Calculations on Ga2AlN3 (P3m1) with PBE0@PBE yield a computed lowest direct band-gap energy E_dir of 4.292 eV. In experiments on Ga2AlN3 (alloy, P63mc), the band gap is 4.09 eV (film, photoluminescence peak).

Calculations on Cd4S3Se (Pmm2) with PBEsol0 yield a computed lowest direct band-gap energy E_dir of 2.181 eV.

Calculations on Mg2CdZnO4 (P4mm) (under uniaxial strain of +1.6% in the [110] direction, other dimensions fixed) with PBE0@PBE yield a computed lowest direct band-gap energy E_dir of 4.251 eV.

Calculations on HZO (P-4m2) (applied [001]–[110] shear of +2.25%) with PBE0 yield a computed lowest direct band-gap energy E_dir of 6.824 eV.

With r2SCAN, we obtain for rhombohedral KNbO3 (R3m) a computed lowest direct band-gap energy E_dir of 3.642 eV.

With GFN1-xTB (tight binding), we obtain for SnSi3C4 (P3m1) (biaxial ε∥ = +3%, (0001) plane) a computed lowest direct band-gap energy E_dir of 2.883 eV.

With GW (G0W0 from PBE), we obtain for GaAl2N3 (P3m1) (biaxial ε∥ = -0.75%, (10-10) plane) a computed lowest direct band-gap energy E_dir of 4.492 eV. When GaAl2N3 (alloy, P63mc) is measured, the band gap is 4.87 eV (film, optical transmittance and reflectance).

With HSE06@PBE, we obtain for AlInSb2 (P-4m2) (uniaxial strain ∥ [001]: +1.5%) a computed lowest direct band-gap energy E_dir of 1.270 eV.

With PBE, we obtain for trigonal selenium (P3221) (biaxial ε∥ = -2%, (11-20) plane) a computed lowest direct band-gap energy E_dir of 0.608 eV. Measurements on unstrained Se (P3221) find a smallest direct gap of 1.95 eV (at an unstated temperature).

With HSE06, we obtain for Al4P2AsSb (Amm2) a computed lowest direct band-gap energy E_dir of 1.374 eV.

Calculations on CuScSe2 (I-42d) with PBE+D2 yield a computed lowest direct band-gap energy E_dir of 1.310 eV.

Calculations on a two-dimensional crystal of In3Al2GaSe6 (+2.25% in-plane biaxial strain) with PBE0@PBE yield a computed lowest direct band-gap energy E_dir of 3.065 eV.

With revPBE, we obtain for AlF3 (Pm-3m) a computed lowest direct band-gap energy E_dir of 8.590 eV. Measurements on AlF3 (R-3c) find a band gap of 11.0 eV (approximate value).

Calculations on GaAlO3 (Pmn21) (-0.5% biaxial strain in the (001) plane) with PBE yield a computed lowest direct band-gap energy E_dir of 2.303 eV. In the lab, GaAlO3 (alloy, R-3c) shows a band gap of 6.45 eV (film, XPS energy-loss onset).

With r2SCAN+D3(BJ), we obtain for InGaAlP3 (Imm2) (fixed InGaAlAs3 cell) a computed lowest direct band-gap energy E_dir of 1.321 eV.

With LDA, we obtain for Cs4P2S5 (Cm) (fixed Cs4V2S5 cell) a computed lowest direct band-gap energy E_dir of 1.909 eV.

With r2SCAN, we obtain for AlBN2 (P3m1) a computed lowest direct band-gap energy E_dir of 5.366 eV.

Calculations on Ga4Al2P3Sb3 (P-4m2) (+2.4% uniaxial strain along [110], other dimensions held) with PW91 yield a computed lowest direct band-gap energy E_dir of 0.148 eV.

Calculations on low cristobalite (silica) (at a pressure of 5 GPa) with HSEsol yield a computed lowest direct band-gap energy E_dir of 7.551 eV. When SiO2 (P42/mnm) at ambient pressure is measured, the optical gap is 8.75 eV (single crystal, 290 K, optical absorption threshold).

With GLLB-SC, we obtain for hexagonal molybdenum ditelluride (biaxial ε∥ = +3%, (0001) plane) a computed lowest direct band-gap energy E_dir of 1.030 eV. When MoTe2 (P63/mmc) is measured, the smallest direct gap is 1.06 eV (roughly, as the A exciton's energy, at an unstated temperature, by spectroscopic ellipsometry, on exfoliated multilayer flakes).

Calculations on In4TeSe2S (P3m1) with PBE0@PBE yield a computed lowest direct band-gap energy E_dir of 1.446 eV.

Calculations on matlockite-type BaFCl (P4/nmm) (+2.4% biaxial strain in the (001) plane) with WC yield a computed lowest direct band-gap energy E_dir of 5.437 eV.

With GW (G0W0 from PBE), we obtain for Ga2PAs (Pmn21) a computed lowest direct band-gap energy E_dir of 1.573 eV. Experiment gives GaP0.5As0.5 (alloy, F-43m) a smallest direct gap of 2.04 eV (polycrystal, 1e+17 carriers per cm³, 300 K, electroreflectance).

Calculations on Zn2GeS3 (P3m1) with HSE06@PBE yield a computed lowest direct band-gap energy E_dir of 2.137 eV.